Calculated properties

We ran r2SCAN meta-GGA on BaPbHfZrO6 (space group Pmmm) (-2% uniaxial strain parallel to [010]) and found that its lattice parameter a is 4.184 Å, its lattice constant b is 5.776 Å, its unit-cell parameter c is 5.941 Å, its density is 8.214 g/cm³, its average nearest-neighbor distance ⟨dNN⟩ is 2.236 Å and its shortest Pb–neighbor distance in the first coordination shell is 2.888 Å.

When Ta4CoNi3Si4 (space group Pm) is calculated with MS2, the mean atomic volume is 13.1 Å³/atom.

When HfSc3N4 (space group Pm-3m) (+3% uniaxial strain parallel to [001]) is calculated with revPBE, the electronic density of states near the Fermi level (within about 0.2 eV) is 0.152 states/eV per atom, the E_strained − E_unstrained is 10.33 meV per atom and the uniaxial normal stress (compression negative) is 9.319 GPa.

We ran PET-MAD-S 1.6+D3(BJ) (machine-learned potential) on TiSi4C5 (space group R3m) (-1% biaxial strain in the (0001) plane) and found that its E_strained − E_unstrained is 3.643 meV per atom and its average of the two in-plane principal stresses (tension taken as positive) is -5.452 GPa.

When CdSnSbBi (space group R3m) (+1.5% biaxial strain in the (0001) plane) is calculated with DFT (PBEsol), the lattice parameter a is 4.762 Å, the unit-cell parameter c is 22.14 Å, the density is 6.437 g/cm³, the average nearest-neighbor distance ⟨dNN⟩ is 2.840 Å, the shortest Cd–neighbor distance in the first coordination shell is 2.771 Å and the maximum first-shell bond length around cadmium is 3.013 Å.

We ran DFT (PBE) on PtNi3Ge2Si2 (space group Pm) (biaxial ε∥ = +0.75%, (001) plane) and found that its maximum first-shell bond length around platinum is 2.944 Å and its (001) out-of-plane strain is -0.730 %.

We ran DFT-LDA on PVSe4 (space group P-6m2) and found that its electronic density of states near the Fermi level (within about 0.2 eV) is 0.473 states/eV per atom, its spin polarization P close to the Fermi level is -11.34 % and its largest local spin magnetic moment μ_spin is 0.748 μ_B.

We ran MACE-MPA-0 (machine-learned potential) on Ba2PbHfO6 (space group P4/mmm) (remark: without LO-TO splitting) and found that its ω_max(Γ) is 681 cm⁻¹.

When Bi2O2Se (space group I4/mmm) (+1.6% biaxial strain in the (110) plane) is calculated with DFT (PBEsol), the lattice parameter a is 3.891 Å, the unit-cell parameter c is 12.35 Å, the density is 9.401 g/cm³, the average nearest-neighbor distance ⟨dNN⟩ is 2.514 Å, the shortest Se–neighbor distance in the first coordination shell is 3.266 Å and the maximum first-shell bond length around selenium is 3.891 Å. When unstrained Bi2O2Se (I4/mmm) is measured, a = 3.891, c = 12.213 Å (diffraction).

When MnRh2O4 (space group Fd-3m) (+6.75% [001]/[110] shear strain) is calculated with DFT (PBE) (remark: doubtful), the hole eff. mass (directional harmonic avg.) is 3.134 m0.

We ran TPSS on ordered MgSe0.25Te0.75 (space group P-4m2) (biaxially strained by +1.5% in the (100) plane, cell otherwise fixed) and found that its E_strained − E_unstrained is 3.647 meV per atom and its average of the two in-plane principal stresses (tension taken as positive) is 1.188 GPa.

When Zn6MnO8 (space group Fm-3m) is calculated with PET-OMat-S (machine-learned potential), the B0 is 146 GPa.

When α-NiS (space group P63/mmc) is calculated with r2SCAN meta-GGA, the electronic density of states near the Fermi level (within about 0.2 eV) is 0.595 states/eV per atom.

When Hf2Zr2CN3 (space group R3m) is calculated with r²SCAN+rVV10, the electronic density of states near the Fermi level (within about 0.2 eV) is 0.271 states/eV per atom.

We ran DFT-LDA on ZnTe (space group P63/mmc) and found that its ΔHf is -0.16 eV atom⁻¹. Experiment gives ZnTe (F-43m) a formation enthalpy of -117.57 kJ/mol.

We ran vdW-DF-C09 on cubic perovskite BaMoO3 (space group Pm-3m) (-2% biaxial strain in the (110) plane) and found that its E_strained − E_unstrained is 11.82 meV per atom and its average of the two in-plane principal stresses (tension taken as positive) is -7.510 GPa.

We ran r2SCAN meta-GGA on CoNi7Si4 (space group P-3m1) (at p = 5 GPa) and found that its mean atomic volume is 10.4 Å³/atom.

We ran HSE06@PBE on wurtzite AlN and found that its calculated band gap Eg is 5.39 eV. In the lab, it shows a band gap of 5.9 eV (wurtzite, 300 K).

When WSnTe4 (space group P3m1) is calculated with r2SCAN meta-GGA (remark: doubtful: it includes the strain energy of another functional's geometry), the ΔHf is 0.10 eV atom⁻¹.

When Ti4ZnSnN2 (space group P-6m2) (biaxial ε∥ = -1%, (0001) plane) is calculated with optB86b-vdW, the mean atomic volume is 13.5 Å³/atom.

When In3N2As (space group Imm2) is calculated with DFT (PBE), the calculated band gap Eg is 0.00 eV.

When ordered Mg0.5Zn0.5SiAs2 (space group I-4) (-1.2% uniaxial strain parallel to [110]) is calculated with MACE-MPA-0 (machine-learned potential), the E_strained − E_unstrained is 0.746 meV per atom and the uniaxial normal stress (compression negative) is -0.862 GPa.

We ran optB86b-vdW on WMo2ReSe8 (space group Pmm2) (biaxial ε∥ = +2%, (010) plane) and found that its calculated band gap Eg is 0.00 eV.

We ran PBE+U on GdMnCu4Pb (space group Pnma) and found that its largest local spin magnetic moment μ_spin is 6.970 μ_B.